Calculations on Cu4Ge2Se3S3 [Pmm2] ((2+2) SL) with r²SCAN yield a density of 5.097 g/cm³, a mean distance to the nearest neighbour of 2.308 Å, a lattice constant a of 3.872 Å, a lattice constant b of 11.40 Å, a lattice constant c of 10.81 Å and a mean distance from S to its 4 nearest neighbours of 2.292 Å.

With PBEsol, we obtain for BiInAsP [R3m] ((2+2) SL) a density of 7.644 g/cm³, a mean distance to the nearest neighbour of 2.795 Å, a lattice constant a of 3.912 Å, a lattice constant c of 42.25 Å, a mean distance from As to its 6 nearest neighbours of 2.906 Å and a mean distance from P to its 6 nearest neighbours of 2.828 Å.

With r²SCAN, we obtain for TiGe [Pnma] a density of 6.267 g/cm³, a mean distance to the nearest neighbour of 2.571 Å, a lattice constant a of 6.690 Å, a lattice constant b of 3.737 Å, a lattice constant c of 5.108 Å and a mean distance from Ge to its 9 nearest neighbours of 2.658 Å. As measured, TiGe (orthorhombic, Pmm2) has a density of 5.86 g/cm³.

With r²SCAN+rVV10, we obtain for MnPtS4 [C2/m] a density of 5.568 g/cm³, a mean distance to the nearest neighbour of 2.359 Å, a lattice constant a of 12.42 Å, a lattice constant b of 3.463 Å, a lattice constant c of 5.958 Å and a β of the conventional cell of 118.3 °.

Calculations on ordered Sc0.5In0.5N [P-421m] ((2+2) SL) with HSE06 yield a density of 5.007 g/cm³, a mean distance to the nearest neighbour of 2.093 Å, a lattice constant a of 5.934 Å, a lattice constant c of 7.073 Å, a mean distance from In to its 4 nearest neighbours of 2.164 Å and a mean distance from Sc to its 4 nearest neighbours of 2.101 Å.

With HSE06, we obtain for ordered Sr0.5Ca0.5F2 [P4/nmm] ((4+4) SL) a density of 3.765 g/cm³, a mean distance to the nearest neighbour of 2.437 Å, a lattice constant a of 3.981 Å, a lattice constant c of 22.67 Å, a mean distance from Ca to its 8 nearest neighbours of 2.404 Å and a mean distance from Sr to its 8 nearest neighbours of 2.484 Å.

Calculations on SnBiSe3 [P21/m] with r²SCAN+rVV10 yield a density of 6.805 g/cm³, a mean distance to the nearest neighbour of 2.808 Å, a lattice constant a of 7.129 Å, a lattice constant b of 4.062 Å, a lattice constant c of 9.831 Å and a β of the conventional cell of 104.6 °.

With r²SCAN, we obtain for BaSrAg4Al2 [C2/m] (2 + 2 superlattice) a density of 5.880 g/cm³, a mean distance to the nearest neighbour of 2.829 Å, a lattice constant a of 12.11 Å, a lattice constant b of 4.334 Å, a lattice constant c of 15.29 Å and a β of the conventional cell of 90.32 °.

With PBEsol, we obtain for Gd4BiSbO4 [Pmmn] (2 + 2 superlattice) a density of 8.542 g/cm³, a mean distance to the nearest neighbour of 2.491 Å, a lattice constant a of 3.845 Å, a lattice constant b of 13.39 Å, a lattice constant c of 7.732 Å and a mean distance from Bi to its 20 nearest neighbours of 3.720 Å.

With PBEsol, we obtain for Co3Ni3Cu2 [Pmm2] ((1+1) SL) a density of 9.379 g/cm³, a mean distance to the nearest neighbour of 2.439 Å, a lattice constant a of 2.445 Å, a lattice constant b of 8.074 Å, a lattice constant c of 4.306 Å and a mean distance from Ni to its 12 nearest neighbours of 2.469 Å.

With r²SCAN, we obtain for alpha-Y a density of 4.402 g/cm³, a mean distance to the nearest neighbour of 3.558 Å, a lattice constant a of 3.685 Å, a lattice constant c of 5.703 Å and a mean distance from Y to its 12 nearest neighbours of 3.621 Å. As measured, Y (P63/mmc) has a density of 4.47 g/cm³ (hcp, 298 K) and a = 3.647, c = 5.731 Å.

Calculations on PdCuIn2Bi [P3m1] with r²SCAN yield a density of 9.365 g/cm³, a mean distance to the nearest neighbour of 2.799 Å, a lattice constant a of 4.514 Å, a lattice constant c of 6.116 Å and a mean distance from Cu to its 11 nearest neighbours of 2.992 Å.

Calculations on KNaNb2O6 [Pmma] ((2+2) SL) with HSE06 yield a density of 4.616 g/cm³, a mean distance to the nearest neighbour of 2.134 Å, a lattice constant a of 5.598 Å, a lattice constant b of 3.955 Å, a lattice constant c of 11.18 Å and a mean distance from K to its 12 nearest neighbours of 2.811 Å. As measured, K0.5Na0.5NbO3 (alloy, Amm2) has a density of 4.46 g/cm³ (hot-pressed, dense ceramic).

Calculations on MnCoFe2 [P4/mmm] ((2+2) SL) with PBEsol yield a density of 8.652 g/cm³, a mean distance to the nearest neighbour of 2.410 Å, a lattice constant a of 2.782 Å, a lattice constant c of 11.18 Å, a mean distance from Co to its 8 nearest neighbours of 2.419 Å and a mean distance from Mn to its 8 nearest neighbours of 2.408 Å.

Calculations on La2Y2PTeSe2 [P2/m] ((2+2) SL) with r²SCAN yield a density of 5.861 g/cm³, a mean distance to the nearest neighbour of 2.932 Å, a lattice constant a of 7.296 Å, a lattice constant b of 4.220 Å, a lattice constant c of 14.41 Å and a β of the conventional cell of 99.55 °.

With r²SCAN, we obtain for LaYN2 [P4/mmm] ((1+1) SL) a density of 6.343 g/cm³, a mean distance to the nearest neighbour of 2.556 Å, a lattice constant a of 3.619 Å, a lattice constant c of 5.113 Å, a mean distance from La to its 6 nearest neighbours of 2.558 Å and a mean distance from Y to its 6 nearest neighbours of 2.558 Å.

With PBEsol, we obtain for Ba2Ir3Pt [R-3m] a density of 14.60 g/cm³, a mean distance to the nearest neighbour of 2.905 Å, a lattice constant a of 5.475 Å, a lattice constant c of 13.76 Å and a mean distance from Ba to its 16 nearest neighbours of 3.274 Å.

Calculations on NbNi3 [P63/mmc] with r²SCAN yield a density of 9.282 g/cm³, a mean distance to the nearest neighbour of 2.498 Å, a lattice constant a of 5.091 Å, a lattice constant c of 4.287 Å and a mean distance from Nb to its 12 nearest neighbours of 2.583 Å.

With HSE06, we obtain for Ca2Pb4Te3Se3 [Pmmm] ((1+1) SL) a density of 6.730 g/cm³, a mean distance to the nearest neighbour of 3.133 Å, a lattice constant a of 4.451 Å, a lattice constant b of 6.324 Å, a lattice constant c of 13.40 Å and a mean distance from Te to its 6 nearest neighbours of 3.156 Å.

Calculations on MoWSiGe3 [Amm2] ((1+1) SL) with r²SCAN yield a density of 9.949 g/cm³, a mean distance to the nearest neighbour of 2.639 Å, a lattice constant a of 4.660 Å, a lattice constant b of 4.657 Å, a lattice constant c of 8.088 Å and a mean distance from W to its 10 nearest neighbours of 2.688 Å.

Calculations on TiGeO4 [P-421m] ((2+2) SL) with HSE06 yield a density of 5.205 g/cm³, a mean distance to the nearest neighbour of 1.895 Å, a lattice constant a of 4.484 Å, a lattice constant c of 5.855 Å, a mean distance from Ge to its 6 nearest neighbours of 1.896 Å and a mean distance from Ti to its 6 nearest neighbours of 1.949 Å.

With r²SCAN, we obtain for MgCoPtIn [P4/mmm] ((1+1) SL) a density of 10.69 g/cm³, a mean distance to the nearest neighbour of 2.674 Å, a lattice constant a of 4.262 Å, a lattice constant c of 6.724 Å, a mean distance from Co to its 8 nearest neighbours of 2.643 Å and a mean distance from Pt to its 8 nearest neighbours of 2.789 Å.

Calculations on Pd3Cu2Sb [Cmmm] with r²SCAN yield a density of 10.61 g/cm³, a mean distance to the nearest neighbour of 2.660 Å, a lattice constant a of 4.019 Å, a lattice constant b of 11.76 Å, a lattice constant c of 3.763 Å and a mean distance from Cu to its 12 nearest neighbours of 2.745 Å.

Calculations on CaAg2 [P6/mmm] with r²SCAN yield a density of 6.023 g/cm³, a mean distance to the nearest neighbour of 2.906 Å, a lattice constant a of 4.709 Å, a lattice constant c of 3.673 Å and a mean distance from Ca to its 12 nearest neighbours of 3.281 Å.

Calculations on U2SbAsSe2 [P-4m2] ((1+1) SL) with PBEsol yield a density of 10.36 g/cm³, a mean distance to the nearest neighbour of 2.869 Å, a lattice constant a of 3.998 Å, a lattice constant c of 8.325 Å, a mean distance from Sb to its 8 nearest neighbours of 2.979 Å and a mean distance from As to its 8 nearest neighbours of 2.979 Å.

Calculations on TaVIr2 [P4/mmm] ((3+3) SL) with r²SCAN yield a density of 17.29 g/cm³, a mean distance to the nearest neighbour of 2.705 Å, a lattice constant a of 2.816 Å, a lattice constant c of 22.39 Å, a mean distance from V to its 12 nearest neighbours of 2.709 Å and a mean distance from Ta to its 12 nearest neighbours of 2.809 Å.

Calculations on cubic perovskite YAlO3 [Pm-3m] with HSE06 yield a density of 5.482 g/cm³, a mean distance to the nearest neighbour of 1.990 Å, a lattice constant a of 3.675 Å and a mean distance from Y to its 12 nearest neighbours of 2.599 Å. When YAlO3 (orthorhombic, Pnma) is measured, the density is 5.35 g/cm³ (single crystal, undoped).

With PBEsol, we obtain for FeIr3 [Pm-3m] (remark: not the ground state; doubtful) a density of 19.98 g/cm³, a mean distance to the nearest neighbour of 2.649 Å, a lattice constant a of 3.746 Å and a mean distance from Fe to its 12 nearest neighbours of 2.649 Å. As measured, FeIr3 (Pm-3m) has a density of 19.3 g/cm³ (chengdeite, X-ray density) and a = 3.792 Å (chengdeite).

With HSE06, we obtain for Cs2CAs2 [C2/m] a density of 3.433 g/cm³, a mean distance to the nearest neighbour of 2.399 Å, a lattice constant a of 7.704 Å, a lattice constant b of 7.604 Å, a lattice constant c of 7.378 Å and a β of the conventional cell of 106.8 °.

Calculations on Fe2RuRhPt2 [P4mm] ((1+1) SL) with PBEsol (remark: not the ground state) yield a density of 14.80 g/cm³, a mean distance to the nearest neighbour of 2.567 Å, a lattice constant a of 2.676 Å, a lattice constant c of 11.06 Å, a mean distance from Rh to its 12 nearest neighbours of 2.668 Å and a mean distance from Ru to its 12 nearest neighbours of 2.647 Å.

Calculations on Sr3Pb3N2Bi2 [P-3m1] (2 + 2 superlattice) with r²SCAN yield a density of 7.825 g/cm³, a mean distance to the nearest neighbour of 2.692 Å, a lattice constant a of 7.175 Å, a lattice constant c of 12.66 Å, a mean distance from Sr to its 2 nearest neighbours of 2.561 Å and a mean distance from Pb to its 2 nearest neighbours of 2.455 Å.

With r²SCAN, we obtain for Ru3As2 [P-3m1] a density of 9.846 g/cm³, a mean distance to the nearest neighbour of 2.420 Å, a lattice constant a of 3.959 Å, a lattice constant c of 5.630 Å and a mean distance from As to its 7 nearest neighbours of 2.488 Å.